Simulation summary

* Ir2NbO8W (Cmmm, #65), neutral V_Ir defect, periodic cell with 24 atoms: PBEsol mean outward displacement of first-shell atoms from the defect site 0.174 Å, displacement d_max of the most displaced host atom 0.248 Å
* 1T-CrTe2 (P-3m1): LDA net magnetic moment μ 0.79 μB/atom [expt.: saturation moment per atom 0.5667 μB]
* CrSiTe3 (R-3, #148): r²SCAN largest local spin magnetic moment μ_spin 3.270 Bohr magnetons [expt.: ordered moment 2.8 μB (rhombohedral van der Waals layered, single crystal, for Cr, 2 K, isothermal magnetization)]
* Ga2Al3PSb4 (R3m), (11-20) surface, 6.4 Å film: PBEsol electron affinity (EA) 4.91 eV
* Sr2CuO3 (Immm), (001) surface, 6.3 Å film: PBE (remark: doubtful) density of states within about 0.2 eV of the Fermi energy 0.109 states/eV per atom
* Mo4S5SeTe2, atomically thin sheet: LDA (remark: doubtful) electron affinity (EA) 4.12 eV
* FeLiO2 (I4_1/amd, #141), Zn_Fe defect, 1 out of 8: PBEsol density of states within about 0.4 eV of the Fermi energy 0.596 states/eV per atom, spin polarization near the Fermi level -59.19 %, total spin moment m_s of the cell 18.69 Bohr magnetons, largest local spin magnetic moment μ_spin 2.619 Bohr magnetons
* PtAs2 (C2/m), (001) surface, 16.6 Å film: PBEsol E_surf 0.84 J/m^2
* HfZrCN (R3m), neutral Hf vacancy, 28-atom cell, from the pure elements: PET-OMAD-S (machine-learned potential) defect formation energy 6.04 eV
* ordered PtSe0.5S1.5, atomically thin sheet: PBEsol ⟨d_NN⟩ 2.394 Å, vertical height h between the lowest and highest atoms 2.599 Å, lattice parameter along the a axis 3.571 Å, unit-cell edge length b 6.189 Å, mean bond length at the S site for 3-fold coordination 2.384 Å, mean bond length at the Se site for 3-fold coordination 2.481 Å
* NbTi (Pm-3m, #221): PBE cell volume per atom 17.4 Å^3/atom
* CGeSn2 (Cm, #8), B_Sn defect (next to 1 C), 1 out of 18: revPBE+D3(BJ) (remark: doubtful: it includes the strain energy of another functional's geometry) energy of substitution 0.02 eV
* CNTaW (Cm, #8): PET-MAD-S 1.6 (machine-learned potential) bulk modulus K 284 GPa
* (110) chalcopyrite CuInS2 surface (I-42d, #122), slab thickness = 9.9 Å: HSE06 electron affinity (EA) 4.25 eV [expt.: CuInS2 (chalcopyrite, I-42d): electron affinity 4.04 eV]
* GaAl2N3 (Imm2), (010) surface, 18.7 Å film: PBEsol ⟨d_NN⟩ 1.880 Å, film thickness (nucleus to nucleus) 17.27 Å, shortest interatomic contact 1.791 Å
* baddeleyite (O2Zr), (010) face, slab thickness = 5.2 Å: PBEsol ⟨d_NN⟩ 1.965 Å, film thickness (nucleus to nucleus) 4.134 Å, shortest interatomic contact 1.915 Å
* ordered Mg0.4Zn0.6S (Cm, #8), neutral Mg_Zn defect (site 3 of 3), periodic cell with 30 atoms: PBEsol calculated largest energy gap near the Fermi level 2.433 eV, calculated HOMO-LUMO energy gap ΔE_HL 2.433 eV
* Hf9Si9C16P2 (R3m), far pair: LDA (remark: doubtful) total spin moment m_s of the cell 0.111 Bohr magnetons, largest local spin magnetic moment μ_spin 0.009 Bohr magnetons
* CoNiGeSi (Pmm2): WC (remark: doubtful: it includes the strain energy of another functional's geometry) formation energy -0.34 eV atom⁻¹
* Cs5Sr2Sb3 (I4/mmm): PBEsol min. optical phonon freq. at Γ (imag. as negative) 23.34 1/cm
* KLi3O4Pb (P-1, #2): r²SCAN lattice parameter along the a axis 5.917 Å, unit-cell edge length b 5.934 Å, c-axis length 6.945 Å, density 4.970 g/cm^3, ⟨d_NN⟩ 2.043 Å, average nearest-neighbor distance for potassium atoms 2.616 Å [expt.: a = 6.972, b = 5.925, c = 5.931 Å (X-ray diffraction, on the paper's own axes)]
* Co5N2Pd3 (I4/mmm, #139): PBE formation energy 0.07 eV atom⁻¹
* AlBN2, C_N defect (next to 2 B) in a sheet, 1 out of 16: HSE06 valence band maximum below the vacuum level 6.12 eV
* AlLa2O6Sc (R-3, #148): HSEsol calculated band gap E_g 6.13 eV